Ga$_6$AlN$_7$ (space group C2/m), ε$_{biax}$ = +1% in the (100) plane, all other strains zero by PBE (remark: doubtful) -> conduction-band effective mass 0.24 mₑ
WMoTe$_4$ (space group P$\bar{3}$m1) by vdW-DF2 -> cell volume per atom 29.8 Å^3/atom
Zn$_2$SSe (space group P$\bar{4}$m2), (110) biaxial strain, ε = +2.4% by PBE -> strain component in the direction normal to (110) -2.805 %
Y$_3$Sc$_4$InN$_8$ (space group Pm) by PBE -> minimum distance from Sc to its nearest neighbors 2.218 Å, maximum first-shell bond length around scandium 2.446 Å
Hf$_2$ZrS$_6$, 2D form, +2% equibiaxial in-plane strain by PBEsol -> harmonic mean of the directional hole effective masses 0.249 mₑ, mean in-plane stress (σ$_{xx}$ + σ$_{yy}$)/2 (negative in compression) 1.797 N/m
cubic NdNiO$_3$, external pressure of 3 GPa by rSCAN -> density of states N(E) averaged over approximately E$_F$ ± 0.2 eV 1.438 states/eV per atom, spin polarization P close to the Fermi level 90.55 %, highest spin magnetic moment among all atomic sites 2.756 μB [lab value: NdNiO3 (perovskite, Pnma) at ambient pressure: ordered moment = 2 μB (for Nd, 0.2 K, large-moment Nd site)]
β-quartz GeO$_2$ by rigid-ion Morse (force field) (remark: without LO-TO splitting) -> maximum zone-center phonon frequency (no LO-TO splitting) 1048 cm^-1 [lab value: GeO2 (rutile-type, P42/mnm): highest zone-centre phonon = 873 cm⁻¹ (300 K, micro-Raman spectroscopy)]
δ-WN (space group P-6m2), +1.5% uniaxial strain along [11-20] by LDA -> density of states N(E) averaged over approximately E$_F$ ± 0.2 eV 0.515 states/eV per atom, average v$_F$ 6.971 10⁵ m/s
HfZrSn$_2$Se$_8$, 2D form, uniaxial strain ε$_{yy}$ = +2.4%, y in-plane and ⊥ shortest lattice vector by MACE-MPA-0 (machine-learned potential) -> E(ε) − E(0) 3.530 meV/atom, 2D uniaxial stress σ (positive in tension) 1.076 N/m
LuInN$_2$ (space group P3m1) by GW (G0W0 from PBE) (remark: doubtful) -> calculated bandgap 0.56 eV
Ni$_5$Pd (space group P$\bar{3}$m1) by RPBE -> calculated bandgap 0.00 eV
NbW2MoS8 (space group Pmm2), +2% biaxial strain in the (010) plane by PBE+D3(BJ) -> density of states N(E) averaged over approximately E$_F$ ± 0.4 eV 0.223 states/eV per atom, E(ε) − E(0) 11.60 meV/atom, half-trace of the in-plane stress tensor (compression negative) 5.172 GPa
KMnInF$_6$ (space group Imma) by PBE+U -> formation energy from the elements -2.94 eV atom⁻¹
SrFe$_2$TiO$_6$ (space group R32) by BLYP (remark: not the ground state) -> cell volume per atom 11.8 Å^3/atom
Al2PAs (space group P3m1) by GFN1-xTB (tight binding) (remark: without LO-TO splitting) -> maximum zone-center phonon frequency (no LO-TO splitting) 388 cm^-1
GeSiO$_4$ (space group I$\bar{4}$), (001) biaxial strain, ε = +2.25% by LDA -> calculated direct gap E$_g$,dir 4.742 eV